Formula & Space group & Case & experiment & Functional & Remark & Result \\
\hline
CaEuAu2Ge2 & Imm2 & - & - & r2SCAN & - & resistivity times mean free path along worst axis 40.6 ×10⁻¹⁶ Ω m²; spin polarisation of current 11 % \\
NaCeRhH6 & F-43m & - & - & r2SCAN & - & nearest neighbours (Rh–H) 1.70 Å; nearest neighbours (Ce–H) 2.57 Å; nearest neighbours (Na–H) 2.57 Å \\
Y3Au2In & P4/mmm, no. 123 & - & - & r2SCAN & - & width of hyperbolic range 0.00 eV; mean interband ε2 from 800 to 2500 nm 30 \\
CaHfBi & P4/nmm, no. 129 & - & - & r2SCAN+rVV10 & - & reflectance (450 nm) 42 %; reflectance (550 nm) 32 %; reflectance (633 nm) 50 %; reflectance (650 nm) 51 % \\
CaAu2AlSi & I-4m2, no. 119 & - & - & r2SCAN & - & formation energy -0.56 eV per atom \\
Sc3CBi & Cmcm & - & - & r2SCAN & - & mean Bader charge (Sc) 1.42 e; mean Bader charge (C) -2.40 e; mean Bader charge (Bi) -1.69 e \\
CrMnIr6 & P-6m2, no. 187 & 193Ir Mössbauer effect & - & r2SCAN & - & mean isomer shift against Ir metal 0.49 mm/s \\
FePt8Zn2 & C2/m, no. 12 & - & - & r2SCAN & - & resistivity times mean free path along worst axis 16.1 ×10⁻¹⁶ Ω m²; spin polarisation of current 25 % \\
shirokshinite (K0.5Na0.5MgSi2O5F) & - & - & - & r2SCAN + spin-orbit coupling & - & valence spin splitting 0.00 meV; valence spin splitting coefficient α 0.00 eV Å; conduction spin splitting 0.00 meV; conduction spin splitting coefficient α 0.00 eV Å \\
Hg2GaCl & P21/m, no. 11 & - & - & r2SCAN+rVV10 & - & mean Bader charge (Hg) -0.01 e; mean Bader charge (Ga) 0.71 e; mean Bader charge (Cl) -0.70 e \\
LuCu6O8I & Fm-3m, no. 225 & - & - & HSE06 & - & sizes of the largest moments within atomic spheres (Cu) 0.58 μB \\
BaCuIn3 & I4mm, no. 107 & - & - & r2SCAN & metallic, and in good metals electrons carry most of the heat & electronic thermal conductivity by Wiedemann Franz at 300 K 47 W/(m K); bulk over shear modulus 1.73; longitudinal sound speed 3.57 km/s; transverse sound speed 2.04 km/s; mean sound speed 2.27 km/s; Debye temperature 226 K; minimum lattice thermal conductivity 0.48 W/(m K) \\
cubic Laves phase ThRu2 & - & - & - & r2SCAN & - & states at the Fermi level 1.06 per eV per atom \\
CaYPt & P-62m, no. 189 & - & - & r2SCAN & - & resistivity times mean free path along worst axis 30.6 ×10⁻¹⁶ Ω m²; spin polarisation of current 5 % \\
Li5MoO5 & C2/m & - & - & r2SCAN+U & - & energy above hull 7 meV/atom; density 3.35 g/cm³ \\
Li3Nd2SmTe6 & C2/m, no. 12 & - & - & r2SCAN+rVV10 & - & volume 29.9 Å³ per atom \\
Th(SO4)(TeO3) & P21/c, no. 14 & - & volume 13.85 Å³/atom (100 K, diffraction) & r2SCAN+rVV10 & - & volume 13.7 Å³ per atom \\
ZrP2O6F2 & P-3m1 & - & - & r2SCAN+rVV10 & - & mean electron effective mass 1.20 electron masses \\
CsFeBr4 & Pnma, no. 62 & - & - & r2SCAN+U+rVV10 shifted to the HSE06 gap & - & refractive index at long wavelengths 1.84; electronic permittivity 3.39; refractive index at 589 nm 1.94; birefringence at long wavelengths 0.023; birefringence at 589 nm 0.025; Abbe number 9.3 \\
Sr2CeHfO6 & P21/c, no. 14 & - & - & HSE06 & - & calculated band gap 4.32 eV \\
NaZn4As3 & R-3m, no. 166 & - & - & r2SCAN & - & elastic constant (C11) 124 GPa; elastic constant (C12) 40.3 GPa; elastic constant (C13) 20.1 GPa; elastic constant (C33) 65.2 GPa; elastic constant (C44) 20.2 GPa; elastic constant (C14) 3.0 GPa \\
Zr4GeSb7 & Pm, no. 6 & - & - & r2SCAN & - & elastic constant (C46) -2.9 GPa \\
TlCdHfF7 & Cmcm, no. 63 & - & - & r2SCAN & - & volume 16.0 Å³ per atom \\
Nb6CrGa & Pm-3 & - & - & r2SCAN & - & unscreened plasma energy of free electrons 3.29 eV; lowest plasmon 19.89 eV; plasmonic quality −ε1/ε2 at 633 nm 0.34; sunlight absorbed by an opaque piece 33 %; daylight through a 10 nm film 15 %; mean interband ε2 from 800 to 2500 nm 69 \\